First-principles data

PBEsol run on AlBN2 (No. 115), [100]–[001] shear strain: +1.2% (remark: without LO-TO splitting) finished: highest phonon wavenumber at q = 0 (without LO–TO splitting) = 940 cm-1
PET-OMat-S (machine-learned potential) run on Cd5SeTe4 (No. 12) (remark: without LO-TO splitting) finished: highest phonon wavenumber at q = 0 (without LO–TO splitting) = 121 cm-1
r2SCAN run on trigonal magnesium antimonide (remark: without LO-TO splitting) finished: highest phonon wavenumber at q = 0 (without LO–TO splitting) = 251 cm-1
PET-OMat-S (machine-learned potential) run on tungsten disulfide, ultrathin sheet, biaxial in-plane strain ε = +0.8% (remark: without LO-TO splitting) finished: highest phonon wavenumber at q = 0 (without LO–TO splitting) = 422 cm-1
MACE-MPA-0 (machine-learned potential) run on WIrO5 (No. 38) (remark: without LO-TO splitting) finished: highest phonon wavenumber at q = 0 (without LO–TO splitting) = 805 cm-1
SevenNet-l3i5+D3(BJ) (machine-learned potential) run on BaSrTe2O6 (Pm) (remark: without LO-TO splitting) finished: highest phonon wavenumber at q = 0 (without LO–TO splitting) = 711 cm-1
MACE-MPA-0 (machine-learned potential) run on BiNiRhLi (No. 216) (remark: without LO-TO splitting) finished: highest phonon wavenumber at q = 0 (without LO–TO splitting) = 326 cm-1
PET-OMat-S (machine-learned potential) run on InAuYMg (No. 216) (remark: without LO-TO splitting) finished: highest phonon wavenumber at q = 0 (without LO–TO splitting) = 185 cm-1
LDA run on MgO (Fm-3m) (remark: without LO-TO splitting) finished: highest phonon wavenumber at q = 0 (without LO–TO splitting) = 416 cm-1; vs experimental value: highest zone-centre phonon = 396 cm⁻¹ (rocksalt, single crystal, 300 K, infrared spectroscopic ellipsometry)
PET-OMAD-S (machine-learned potential) run on Ga2InSb3 (No. 156) (remark: without LO-TO splitting) finished: highest phonon wavenumber at q = 0 (without LO–TO splitting) = 207 cm-1
PBE+D3(BJ) run on ScSbSe2Te (No. 160) (remark: without LO-TO splitting) finished: highest phonon wavenumber at q = 0 (without LO–TO splitting) = 257 cm-1
SevenNet-0 (machine-learned potential) run on Al4PAs2Sb (No. 156) (remark: without LO-TO splitting) finished: highest phonon wavenumber at q = 0 (without LO–TO splitting) = 411 cm-1
PBEsol run on MgSiNSb (No. 156), +2% [0001] uniaxial strain, lateral dimensions fixed (remark: without LO-TO splitting) finished: highest phonon wavenumber at q = 0 (without LO–TO splitting) = 849 cm-1
LDA run on SnGeO4 (Cmmm) (remark: without LO-TO splitting) finished: highest phonon wavenumber at q = 0 (without LO–TO splitting) = 788 cm-1
SevenNet-0 (machine-learned potential) run on SnPb2SeTe2 (Imm2) (remark: without LO-TO splitting) finished: highest phonon wavenumber at q = 0 (without LO–TO splitting) = 116 cm-1
PBE+D3(BJ) run on WSTe (No. 187), +1.2% equibiaxial strain in (0001) (remark: without LO-TO splitting) finished: highest phonon wavenumber at q = 0 (without LO–TO splitting) = 396 cm-1
LDA run on cubic perovskite barium titanate (remark: without LO-TO splitting) finished: highest phonon wavenumber at q = 0 (without LO–TO splitting) = 477 cm-1; vs experimental value: BaTiO3 (tetragonal perovskite, P4mm): highest zone-centre phonon = 520 cm⁻¹ (powder, 300 K, Raman spectroscopy)
MACE-MPA-0 (machine-learned potential) run on BaMgPCl (P4/nmm) (remark: without LO-TO splitting) finished: highest phonon wavenumber at q = 0 (without LO–TO splitting) = 337 cm-1
MACE-MPA-0 (machine-learned potential) run on Ni3PdSi4 (No. 6) (remark: without LO-TO splitting) finished: highest phonon wavenumber at q = 0 (without LO–TO splitting) = 374 cm-1
r2SCAN run on B2 GaCo (No. 221), -4.5% equibiaxial strain in (001) (remark: doubtful: differences from other cells or methods may come from unequal k-meshes, smearings or other settings; without LO-TO splitting) finished: highest phonon wavenumber at q = 0 (without LO–TO splitting) = 269 cm-1
LDA run on molybdenum mononitride (No. 194), -1% equibiaxial strain in (0001) (remark: without LO-TO splitting) finished: highest phonon wavenumber at q = 0 (without LO–TO splitting) = 642 cm-1
PBEsol run on HgPdMgLi (No. 216) (remark: doubtful; without LO-TO splitting) finished: highest phonon wavenumber at q = 0 (without LO–TO splitting) = 318 cm-1
PBEsol run on AgSn (R-3m), on the lattice of AgAl (remark: without LO-TO splitting) finished: highest phonon wavenumber at q = 0 (without LO–TO splitting) = 242 cm-1
r2SCAN run on CdS (P3m1) (remark: without LO-TO splitting) finished: highest phonon wavenumber at q = 0 (without LO–TO splitting) = 296 cm-1; vs experimental value: CdS (F-43m): highest zone-centre phonon = 246 cm⁻¹ (film, 4.1 nm, 100 K, in situ resonant Raman)